Simulation summary

compound; space group; case; functional; remark; result; experimental value
Al5Ga2P4Sb3; R3m; -; SevenNet-l3i5 (machine-learned potential); -; formation energy -0.34 eV per atom; -
ScSeF; C2/m; (001) plane strained biaxially by +2.25%, remaining dimensions unchanged; rVV10; -; lowest optical phonon at the zone centre (negative if imaginary) 81.85 cm⁻¹; -
magnesium indium gallium sulfide MgInGa4S8; F-43m; -2% [111] uniaxial strain; PBEsol; without LO-TO splitting; highest zone-center phonon 378 cm⁻¹; -
zirconium niobium carbide ZrNb3C4; Pm-3m; -; r2SCAN; -; phonon-limited resistivity at 300 K 28.7 μΩ cm; -
rubidium sodium lithium selenide Rb2NaLiSe2; P-4m2; -; WC; -; lowest optical phonon at the zone centre (negative if imaginary) 60.33 cm⁻¹; -
gallium scandium indium nitride GaScIn2N4; Cm; -; PBEsol; -; formation energy -0.41 eV per atom; -
β-cristobalite silicon(IV) oxide; I-42d; -; r2SCAN; -; volume 15.0 Å³ per atom; SiO2 (P3121): volume 12.58 Å³/atom (diffraction)
lutetium silver fluoride LuAgF4; P4/mmm; -; r2SCAN; doubtful: two programs disagree under PBEsol; hole mass (harmonic mean over directions) 7.355 m_e; -
ZrSrTeO6; P312; -; PBEsol; -; computed smallest direct gap 2.808 eV; -
Mn-Ni compound MnNi2; C2/m; -; PBEsol; not the ground state; "longitudinal speed of sound in a polycrystal 5.828 km/s; transverse speed of sound in a polycrystal 3.219 km/s; elastic Debye temperature 479.9 K"; -
Sr3BaCl4F4; I4mm; -; r2SCAN; -; static dielectric constant 8.5; -
Ga2In2S3Se; Cm; +3% (100) biaxial strain; optB88-vdW; -; computed band gap 0.33 eV; -